First-principles data

- Ga₂Co₃Ta (P3̄m1, trigonal): DFT (PBEsol) plasma energy (carriers by spin, majority) 2.0 eV, states at Fermi level (carriers by spin, majority) 0.21 per eV per atom, electron phonon coupling lambda (carriers by spin, majority) 0.27, transport electron phonon coupling (carriers by spin, majority) 0.27, plasma energy (carriers by spin, minority) 0.10 eV, states at Fermi level (carriers by spin, minority) 0.011 per eV per atom
- GaCaGe (P6₃/mmc, hexagonal): r2SCAN meta-GGA plasma energy (a) 1.8 eV, plasma energy (c) 2.9 eV
- Ti5Ru4Zn (P4/mmm): r2SCAN meta-GGA plasma energy 2.7 eV, root mean square Fermi speed 0.42 ×10⁶ m/s, states of both spins at Fermi level 0.23 per eV per atom, electron phonon coupling lambda 0.13, transport electron phonon coupling 0.12, phonon energy below which half of the transport coupling lies 26 meV
- Ga₂Rh₂La (P4/nmm, tetragonal): r2SCAN meta-GGA plasma energy 3.8 eV, root mean square Fermi speed 0.48 ×10⁶ m/s, states of both spins at Fermi level 0.46 per eV per atom, electron phonon coupling lambda 0.90, transport electron phonon coupling 0.93, phonon energy below which half of the transport coupling lies 5.4 meV [expt.: electron–phonon coupling constant 0.641 (polycrystal, by McMillan's formula, McMillan formula)]